Simulation summary

| Formula | Symmetry | System | Method | Volume [Å³ per atom] | lab value |
|---|---|---|---|---|---|
| tetragonal zircon BVO | - | +1.6% strain applied along the [100] axis | MACE-MPA-0 (machine-learned potential) | 15.0 | unstrained BiVO4 (I41/amd): volume 14.63 Å³/atom (diffraction) |
| aluminium arsenate | P2/c | - | vdW-DF3-opt2 | 9.1 | AlAsO4 (P3121): volume 13.68 Å³/atom (diffraction) |
| W3NbGeSi7 | P4mm | - | r2SCAN | 13.9 | - |
| ordered Al<sub>0.5</sub>Ga<sub>0.5</sub>P | P-4m2 | superlattice period 4 + 4 | OFR2 | 20.2 | - |